Simulation summary

| formula | symmetry | system | experimental value | functional | remark | result |
|---|---|---|---|---|---|---|
| Hg3Se5Zn2 | Cm | +1% uniaxial strain parallel to [100] | - | PET-MAD-S 1.6 (machine-learned potential) | - | energy relative to the unstrained structure 0.752 meV atom⁻¹; axial stress under uniaxial loading (tensile positive) 0.778 GPa |
| Ru3RhCo6 | P3m1 | +1.5% uniaxial strain along [1-100] | - | HSEsol | doubtful | electronic DOS in a window of about ±0.2 eV centered on the Fermi energy 0.465 states/eV per atom |
| BaBrLuTe2 | P4/mmm | - | - | r²SCAN | - | cell volume per atom 37 A^3/atom |
| Au2InSn | P4/mmm | on the lattice of Au2AgSn | - | r²SCAN | - | electronic DOS in a window of about ±0.2 eV centered on the Fermi energy 0.374 states/eV per atom |
| Ba2Ir3O8 | C2/m | - | - | r²SCAN | - | formation energy per atom -1.6 eV per atom |
| Mg2OSc6 | Fm-3m | -4.5% (110) biaxial strain, out-of-plane dimension fixed | - | rev-vdW-DF2 | - | theoretical bandgap 0.0 eV |
| CrGa | Pm-3m | - | - | LDA | - | magnetic moment 0.0 μB/atom |
| GaHf2Ni4Zn | P312 | - | - | PET-OMat-S (machine-learned potential) | - | cell volume per atom 14 A^3/atom |
| AlMo | C2/m | - | - | r²SCAN | - | crystallographic density Dx 6.712 g cm⁻³; nearest-neighbor distance averaged over all atoms 2.658 Å; a-axis length 8.896 Å; lattice parameter b 4.516 Å; unit-cell parameter c 5.430 Å; β (conventional cell) 123.2 ° |
| GePb4Sn | P-3m1 | - | - | HSE06 | doubtful: it includes the strain energy of another functional's geometry | formation energy per atom 0.2 eV per atom |
| Nb (niobium) | - | -2% uniaxial strain parallel to [001] | unstrained Nb (Im-3m): volume 17.98 Å³/atom (diffraction) | LAK | - | cell volume per atom 19 A^3/atom |
| Ge3O8Sr5 | I4mm | - | - | r²SCAN | - | cell volume per atom 15 A^3/atom |